crystal, symmetry, system, functional, remark, result, lab value
LaIrSi3, I4mm, -1% biaxial strain in the (001) plane, r2SCAN+SOC, -, mean atomic volume 17.9 Å3/atom, unstrained LaIrSi3 (I4mm): volume = 17.99 Å³/atom (diffraction)
MgO4SiZn, "Imma, #74", under uniaxial strain of -2.4% in the [010] direction, r²SCAN, -, mean atomic volume 9.4 Å3/atom, -
Ge2Si2Ta3W, "Pm, #6", -, AM05, -, calculated E_gap 0.00 eV, -
Pb6SSe3Te2, Pm, +1.5% uniaxial strain along [001], GGA-PBEsol, doubtful: the gap is so narrow that the bands may be inverted, reciprocal of the direction-averaged inverse hole effective mass 0.106 m_e, -
CNa2O3, "C2/m, #12", +1.5% (001) biaxial strain, GGA-PBE, doubtful, reciprocal of the direction-averaged inverse hole effective mass 3.399 m_e, -
Ba2ZrSnO6, P4/mmm, -1% uniaxial strain along [001], rigid-ion Morse (force field), -, mean atomic volume 14.3 Å3/atom, -
Os4GeSi3, R3, -, LDA, doubtful, conduction-band effective mass 1.30 m_e, -
AlGa2P3, "Cmc21, #36", -, revPBE, -, reciprocal of the direction-averaged inverse hole effective mass 0.334 m_e, -
O12TeW3, "Pmmm, #47", -, GGA-PBEsol, -, mean atomic volume 13.7 Å3/atom, -
N2SnZn, "R-3m, #166", -, r²SCAN, doubtful, reciprocal of the direction-averaged inverse hole effective mass 0.633 m_e, -
PbSSeZn, "P4/mmm, #123", -, GGA-PBEsol, -, mean atomic volume 22.4 Å3/atom, -
AgCu5NiPt, "Pmm2, #25", under uniaxial strain of -0.75% in the [001] direction, GGA-PBEsol, -, unit-cell edge length a 3.615 angstrom; cell length b 3.735 angstrom; cell length c 7.322 angstrom; crystallographic density D_x 11.41 g/cm³; avg. NN distance r_NN 2.514 angstrom; shortest Ag–neighbor distance in the first coordination shell 2.581 angstrom, -